DFT results

CoEr2O14S2Te2 [P-1] / HSE06 hybrid DFT (remark: 4f levels left out) / calculated smallest direct band-gap energy Eg,dir: 4.80 eV / calculated E_gap with SO coupling: 4.75 eV
GdYO2(OH)2 [Pm] / HSE06 hybrid DFT / calculated smallest direct band-gap energy Eg,dir: 5.70 eV
CuTaO3 [R-3] / HSE06 hybrid DFT / calculated smallest direct band-gap energy Eg,dir: 2.98 eV / calculated E_gap with SO coupling: 2.94 eV / calculated direct band gap with SOC: 2.94 eV; vs experimental value: CuTaO3 (R-3c): band gap = 2.23 eV (powder, diffuse reflectance)
C18H24Br4I2S8 [C2/m] / HSE06 hybrid DFT / calculated smallest direct band-gap energy Eg,dir: 1.02 eV / calculated E_gap with SO coupling: 0.90 eV / calculated direct band gap with SOC: 1.01 eV
Cs2TeAt6 [Fm-3m] / HSE06 hybrid DFT / calculated smallest direct band-gap energy Eg,dir: 1.49 eV / calculated E_gap with SO coupling: 0.53 eV / calculated direct band gap with SOC: 0.85 eV
Ag5Br2S4V [Amm2] / HSE06 hybrid DFT / calculated smallest direct band-gap energy Eg,dir: 1.18 eV / calculated E_gap with SO coupling: 1.18 eV
C6H4ClCu2N5 [Cc] / HSE06 hybrid DFT / calculated smallest direct band-gap energy Eg,dir: 2.55 eV / calculated E_gap with SO coupling: 2.41 eV
Ca2NO3P [Pnma] / HSE06 hybrid DFT / calculated smallest direct band-gap energy Eg,dir: 5.48 eV / calculated E_gap with SO coupling: 5.48 eV
O3PuTl [Fd-3m] / r2SCAN meta-GGA / calculated smallest direct band-gap energy Eg,dir: 0.11 eV / calculated E_gap with SO coupling: 0.00 eV
Cs2PaS3 [C2/m] / HSE06 hybrid DFT / calculated smallest direct band-gap energy Eg,dir: 2.44 eV
Br4Ca [P-1] / HSE06 hybrid DFT / calculated smallest direct band-gap energy Eg,dir: 2.95 eV / calculated E_gap with SO coupling: 2.87 eV
CaO3Pt [Pnma] / HSE06 hybrid DFT / calculated smallest direct band-gap energy Eg,dir: 2.19 eV / calculated E_gap with SO coupling: 2.06 eV / calculated direct band gap with SOC: 2.06 eV
Ag2Br6SnSr [R-3] / HSE06 hybrid DFT / calculated smallest direct band-gap energy Eg,dir: 3.74 eV / calculated E_gap with SO coupling: 3.57 eV / calculated direct band gap with SOC: 3.64 eV
C4H14F6N2O6P2U2 [P21/c] / HSE06 hybrid DFT / calculated smallest direct band-gap energy Eg,dir: 3.37 eV
GaO6TlZn3 [R3m] / HSE06 hybrid DFT / calculated smallest direct band-gap energy Eg,dir: 2.03 eV / calculated E_gap with SO coupling: 2.00 eV / calculated direct band gap with SOC: 2.00 eV
Cl9Cr2Cs3Sr [C2] / HSE06 hybrid DFT / calculated smallest direct band-gap energy Eg,dir: 2.47 eV